Calculated properties

Calculations on AsHfI [P3m1] ((0001) biaxial strain, ε = -2%) with PET-OMAD-S+D3(BJ) (machine-learned potential) yield a volume per atom of 25 Å^3/atom. Calculations on BaPbTi2O6 [P4mm] with DFT (PBE) yield a heat of formation of -2.7 eV atom⁻¹. With PET-OMat-S (machine-learned potential), we obtain for AlIn₃Sb₄ [P-43m] a heat of formation of -0.1 eV atom⁻¹. In the lab, Ge2SSe (alloy, Pnma) shows a band gap of 1.28 eV (optical absorption). Calculations on Ge₂SSe [Pmn2₁] with rev-vdW-DF2 yield a computed bandgap energy of 0.8 eV. With rSCAN, we obtain for HfN₂Zr [P4/mmm] (external pressure of 6 GPa) a volume per atom of 11 Å^3/atom. Calculations on Mg₂O₅Zn₃ [R3m] (external pressure of 4 GPa) with DFT (PBE) yield a volume per atom of 12 Å^3/atom. Calculations on O₅VW [I4mm] (external pressure of 2.5 GPa) with DFT (r2SCAN) yield a volume per atom of 16 Å^3/atom. Calculations on FeNiO₂ [P4/mmm] with DFT (PBE) yield a maximum site-projected spin moment of 3.748 μ_B and an energy per atom referenced to the R-3m atomic arrangement of -83.43 meV/atom.